crystal & symmetry & system & functional & result & measured \\
\hline
BaMnSb2 & #139 & - & DFT (PBEsol) & volume 30 Å³/atom & volume = 31.22 Å³/atom (diffraction) \\
Zr4Nb2C3N3 & #164 & P-3m1 atomic arrangement with 17% mixed pairs & WC & calculated band gap 0.0 eV & - \\